AuCeSb in #194
functional: r²SCAN+rVV10
volume: 25.8 Å³ per atom

CaBe2(PO4)2 in P21/c
functional: a calculation of Ce³⁺'s light (PBEsol ΔSCF and a learned potential's force constants)
width of each of Ce³⁺'s two emission bands at 300 K: 177 meV